Computed values

monoclinic CsTbP₄O₁₂ in P2₁; hybrid DFT (HSE06) (remark: 4f levels left out); calculated Eg (direct) 7.28 eV
monoclinic RbNaOs₂O₈ in C2/m; DFT (r2SCAN); E_f -1.33 eV/atom
triclinic C₁₆H₁₂BrClO₂S in P1̄; r²SCAN+rVV10; effective hole mass at 14 degrees from the direction perpendicular to the a–c plane 3.8 m_e; hole effective mass at 12° from [101] 6.3 m_e; hole effective mass at 28° from the normal to the bc plane 16 m_e
rhombohedral Y₈C₃Se₄S in R3̄m; DFT (r2SCAN); unscreened Drude ħω_p 3.35 eV; smallest principal Drude plasma energy ħω_p 3.09 eV; energy of the lowest plasmon mode 1.24 eV; transparency window width above the plasmon energy 0.00 eV; total solar absorptance of an opaque surface 66 %; T_vis of a 10 nm film 51 %
monoclinic BaSr₂Au₂ in P2₁/m; DFT (r2SCAN); nearest-neighbour spacing d(Au–Au) 3.11 Å; Sr–Au nearest-neighbor distance 3.19 Å; Ba–Au nearest-neighbor distance 3.33 Å
BaRuZn2Ga in P4/mmm; DFT (r2SCAN); hyperbolic spectral bandwidth Δ(ħω) 0.00 eV; average imaginary part of the interband relative permittivity (800–2500 nm) 6.3
rhombohedral Ca₃Pd₂Pt₇ in R3̄m; DFT (r2SCAN); (ρλ)_max (worst transport axis) 53.4 ×10⁻¹⁶ Ω m²
C8H12Cl3N5Os in C2/c; r²SCAN+rVV10; electron effective mass m* 5.30 m_e
tetragonal CsKNp₂O₇ in P4/mmm; r²SCAN+U; E_f -2.76 eV/atom
Sc2AgIn in P4/mmm; DFT (r2SCAN); volume per atom 21.3 Å³/atom
tetragonal Cu₂Te₂O₅Cl₂ in P4̄; r²SCAN+U; largest on-site spin moment (sphere-integrated) 0.68 μB; energy of the lowest competing magnetic order relative to the lowest altermagnetic order -1.3 meV per magnetic atom [measured: ordered moment 0.88 μB (single crystal, for Cu, 2 K, single-crystal neutron diffraction with polarimetry)]
tetragonal Y₂Rh₃IrGe₄ in P4̄m2; DFT (r2SCAN); DOS at EF 0.45 per eV per atom